At the LDA level, FeSi-type RuGe (at a pressure of 8 GPa) shows an atomic volume of 13.3 Å^3/atom.
According to PBEsol, Ba₂RuSnO₆ (space group Fm-3m) (at a pressure of 6 GPa) has an atomic volume of 12.9 Å^3/atom.
At the r2SCAN level, HfTa2ZrSi4 (space group Pmm2) (+2% biaxial strain in the (001) plane) shows an atomic volume of 17.1 Å^3/atom.
According to PBE, Ag2CuSn (space group P3m1) (at 2.5 GPa) has an atomic volume of 18.2 Å^3/atom.
According to LDA, NaLiNb2O6 (space group R3) has an atomic volume of 11.0 Å^3/atom.
At the PBE+D3(BJ) level, 3R-GaSe (biaxial ε∥ = +1%, (0001) plane) shows an atomic volume of 24.9 Å^3/atom. In the lab, unstrained GaSe (P63/mmc) shows a volume of 24.13 Å³/atom (diffraction).
According to LDA, PbSb₂Te₄ (space group R-3m) has an atomic volume of 31.6 Å^3/atom.
At the PBEsol level, MgCuAl₄O₈ (space group F-43m) (uniaxially strained by -1% along [001]) shows an atomic volume of 9.5 Å^3/atom.
According to MACE-MPA-0 (machine-learned potential), Na₃PS₂Se₂ (space group Cc) (P1 configuration) has an atomic volume of 23.8 Å^3/atom.
According to SevenNet-0 (machine-learned potential), Ce₂NiZrO₆ (space group Fm-3m) has an atomic volume of 13.3 Å^3/atom.
At the PET-MAD-S 1.6 (machine-learned potential) level, Ag₃VO₄ (space group C2/c) (biaxial ε∥ = +1.5%, (001) plane) shows an atomic volume of 14.7 Å^3/atom. As measured, unstrained Ag3VO4 (C2/c) has a volume of 14.58 Å³/atom (100 K, diffraction).
At the r2SCAN level, alpha-Sn (space group Fd-3m) (biaxial ε∥ = -1.5%, (001) plane) shows an atomic volume of 34.8 Å^3/atom. In the lab, unstrained Sn (Fd-3m) shows a volume of 34.19 Å³/atom (diffraction).
At the rVV10 level, FeSb₂ (space group I4/mcm) (remark: not the ground state; doubtful) shows an atomic volume of 21.0 Å^3/atom. Experimentally, FeSb2 (Pnnm) has a volume of 20.32 Å³/atom (diffraction).
At the PBEsol level, GePb₃C₃Sn (space group Pm) shows an atomic volume of 20.8 Å^3/atom.
According to SevenNet-l3i5 (machine-learned potential), CoGa₃ (space group P4₂/mnm) (uniaxially strained by -2% along [100]) has an atomic volume of 15.9 Å^3/atom. In experiments on unstrained CoGa3 (P42/mnm), the volume is 15.33 Å³/atom (diffraction).
At the PBE level, SiC (space group Cm) shows an atomic volume of 10.7 Å^3/atom. Measurements on SiC (R3m) find a volume of 10.36 Å³/atom (diffraction).